DFT results

When Mg2HgCdSe4 (magnesium mercury cadmium selenide) (space group I-42m, tetragonal) (temperature: 300, grain: 50, mass of: Cd, mass: 65.4) is calculated with Boltzmann equation in r2SCAN+rVV10, with Cd's mass set to 65.4, the average lattice thermal conductivity at room temperature for a grain size of 50 nm (BTE, r2SCAN, atomic mass of one element modified) is 1.10 W/(m K).
When a (100)-oriented surface of BiMnAlO5 (bismuth manganese aluminum oxide) (space group Pbam, orthorhombic) is calculated with r2SCAN+U, the γ_surf is 1.01 J m⁻².
When a (221)-oriented surface of Zr4N (zirconium nitride) (space group Cmce, orthorhombic) is calculated with DFT (r2SCAN), the γ_surf is 1.88 J m⁻².
We ran hybrid DFT (HSE06) on praseodymium oxytelluride (space group I4/mmm, tetragonal) and found that its volume per atom is 21.8 Å³ per atom. Measurements on Pr2O2Te (I4/mmm) find a volume of 21.16 Å³/atom (diffraction).
We ran r2SCANh on GeSeS (space group P21/c, monoclinic) and found that its formation energy is -0.37 eV per atom.
We ran r2SCAN+rVV10 on CsBiMnCl6 (cesium bismuth manganese chloride) (space group P312, trigonal) (remark: the magnetic order is undecided) and found that its largest atom-resolved magnetic moment is 4.45 μ_B, its magnetization is 0.19 T and its E(lowest non-FM order) − E(FM) is -1 meV per magnetic atom.
When Ti4CN3 (space group R-3m, rhombohedral) is calculated with r2SCAN+DMFT at 600 K with no U on the anions, paramagnetic, from the conductivity under 0.5 eV, the plasma energy from the DMFT conductivity integrated up to 0.5 eV is 6.31 eV.
When CuHg2InS4 (copper mercury indium sulfide) (space group Pmn21, orthorhombic) is calculated with DFT (r2SCAN) (remark: without scattering by electrons), the r2SCAN-BTE κl ∥ a at room temperature is 1.70 W/(m K), the lattice contribution to the thermal conductivity along b at room temperature (Boltzmann transport, r2SCAN meta-GGA) is 0.96 W/(m K), the κL,c(300 K) from DFT (r2SCAN) + phonon BTE is 1.04 W/(m K), the average lattice thermal conductivity κL at room temperature without isotope scattering (Boltzmann transport equation, r2SCAN) is 1.24 W/(m K) and the maximum directional lattice thermal conductivity at room temperature from the Boltzmann transport equation with r2SCAN is 1.70 W/(m K).
We ran perturbation theory (r2SCAN) on wurtzite cadmium monosulfide (space group P63mc, hexagonal) (temperature: 600, bands: hse06, carriers: electrons, doping: 19) and found that its electronic contribution to the dielectric constant as entered in AMSET is 5.4.
When CdZn4O5 (space group Cmc21) (temperature: 300) is calculated with DFT (r2SCAN), the maximum directional lattice thermal conductivity at room temperature from the Boltzmann transport equation with r2SCAN is 14.20 W/(m K), the average lattice thermal conductivity κL at room temperature without isotope scattering (Boltzmann transport equation, r2SCAN) is 11.50 W/(m K), the four-phonon scattering fraction for heat-carrying modes at room temperature from the Boltzmann transport equation with r2SCAN is 10.0 %, the phonon mean-free-path at a normalised accumulated thermal conductivity of 0.5 at room temperature (Peierls–Boltzmann equation, r²SCAN) is 50.8 nm, the r2SCAN-BTE κl ∥ a at room temperature is 8.60 W/(m K) and the lattice contribution to the thermal conductivity along b at room temperature (Boltzmann transport, r2SCAN meta-GGA) is 9.98 W/(m K).
When BiSbTeSe2 (space group R3m, rhombohedral) is calculated with a photodiode's simulation (drift-diffusion, with HSE06's gap and AMSET on r2SCAN's bands), the photodetector bandwidth is 6.84 GHz, the η × f_3dB is 6.84 GHz and the saturation photocurrent density is 3802.2 A/cm².
We ran a learned potential, Reuss's bound at 300 K, on a structure that the potential relaxed and DFT didn't on La3Te4 (space group I-43d) and found that its bulk modulus in the Reuss approximation at room temperature computed with a machine-learned force field is 57.6 GPa. Experiment gives it a bulk modulus of 50 GPa (experimental value quoted in Table 1).
We ran DFT (PBEsol) on intermetallic IrAl3 (space group P63/mmc, hexagonal) and found that its bulk modulus B is 160 GPa.
When Ag2Mg2TeO6 (space group C2/m, monoclinic) is calculated with hybrid DFT (HSE06), the calculated bandgap is 2.67 eV.
When NaAg3HfTe4 (space group P-43m) is calculated with G0W0 with the Bethe-Salpeter equation (from r2SCAN), the G0W0-BSE energy of the first direct exciton is 2.77 eV and the calculated excitonic binding energy entering the optical bandgap is 0.32 eV.
We ran r2SCANh on langasite-type La3Ga5SnO14 and found that its high-frequency dielectric constant is 3.64, its lowest optical phonon frequency ω_opt(Γ) is -21 cm^-1 and its highest optical phonon frequency for q → 0 including the nonanalytic term is 771 cm^-1.
We ran GW (G0W0 from r2SCAN) on Sc3Al5O12 (scandium aluminum oxide) (space group Ia-3d, cubic) and found that its calculated bandgap is 7.03 eV.
We ran DFT (r2SCAN) on intermetallic Li3MgGa2 (space group P63/mmc, hexagonal) and found that its formation energy is -0.25 eV per atom.
We ran r2SCAN+rVV10 on a (010)-oriented surface of NbSe5 (niobium selenide) (space group C2/m, monoclinic) and found that its valence band maximum below the vacuum level is 5.05 eV.
When BaZrN2 (barium zirconium nitride) (space group P4/nmm, tetragonal) (start: r²SCAN, carriers: electrons) is calculated with G0W0 from r2SCAN, with spin-orbit coupling where it matters, at 300 K, the n-type DOS effective mass md* at the G₀W₀ level is 0.67 m_0.
When V6MnGe (vanadium manganese germanide) (space group Pm-3, cubic) is calculated with DFT (r2SCAN), the bulk modulus B is 166 GPa.
We ran r2SCAN+U on LiNiTiO4 (lithium nickel titanium oxide) (space group Imma, orthorhombic) and found that its bulk modulus B is 129 GPa.
When chalcopyrite lithium gallium diselenide is calculated with AMSET without the carriers' screening of phonons (r2SCAN's bands fitted to HSE06's, with spin-orbit coupling), the polar optical phonon (POP) fraction of intrinsic hole scattering at 600 K is 96 %, the AMSET p-type PF_best/PF_worst at 600 K and the optimal doping for the best axis is 1.1, the peak thermoelectric power factor (PF) for holes along the most favorable axis calculated with AMSET at 600 K is 8.4 μW/(cm K²), the hole conductivity σp from AMSET (10¹⁹ holes/cm³, 600 K) is 14 S/cm and the AMSET carrier mobility at a p-type doping level of 10¹⁹ cm⁻³ and T = 600 K is 9 cm2/V·s.
When ordered Mg0.5Zn0.5S (space group P-4m2, tetragonal) is calculated with Boltzmann equation in r2SCAN, the fraction of the phonon thermal conductivity carried by interband tunneling at room temperature (r2SCAN BTE) is 1.00 %, the ratio of κL in the most conductive direction to that in the least conductive at room temperature (Boltzmann transport, r²SCAN) is 1.26, the 300 K lattice thermal conductivity (LTC) in the lowest-κ direction from r2SCAN Boltzmann transport calculations is 15.10 W/(m K), the average frequency-normalised phonon linewidth at room temperature (Boltzmann transport, r2SCAN) is 1.00 % and the average κL (r2SCAN, 300 K) is 17.7 W/(m K).